Computed values

- BaZn2(AsO4)2 [C2/c]: DFT (r2SCAN) computed E_g^dir 3.74 eV
- In3GaP4 [I-42m]: hybrid DFT (HSE06) computed E_g^dir 1.61 eV, computed band gap including spin-orbit coupling 1.58 eV, density ρ 4.61 g cm⁻³, energy relative to the most stable decomposition products 12 meV atom⁻¹; vs experimental value: In0.75Ga0.25P (P63mc): band gap 1.6 eV (nanostructure, 10 K, photoluminescence assigned to band-to-band emission)
- Li3TaTe4 [P-43m]: hybrid DFT (HSE06) computed E_g^dir 2.75 eV, computed band gap including spin-orbit coupling 2.38 eV
- BaSiN₂ [Cmce]: hybrid DFT (HSE06) computed E_g^dir 4.30 eV; vs experimental value: optical gap 4.1 eV (roughly, at an unstated temperature)
- Be₃BPON₄ [P2₁]: hybrid DFT (HSE06) computed E_g^dir 7.28 eV
- Cs2TiO3 [Cmcm]: DFT (r2SCAN) computed E_g^dir 3.99 eV
- Na₄BaTi₂Si₁₀B₂O₃₀ [P1̄]: hybrid DFT (HSE06) computed E_g^dir 5.42 eV
- CuNi₃O₇ [Cm]: hybrid DFT (HSE06) computed E_g^dir 2.51 eV, density ρ 4.06 g cm⁻³, energy relative to the most stable decomposition products 424 meV atom⁻¹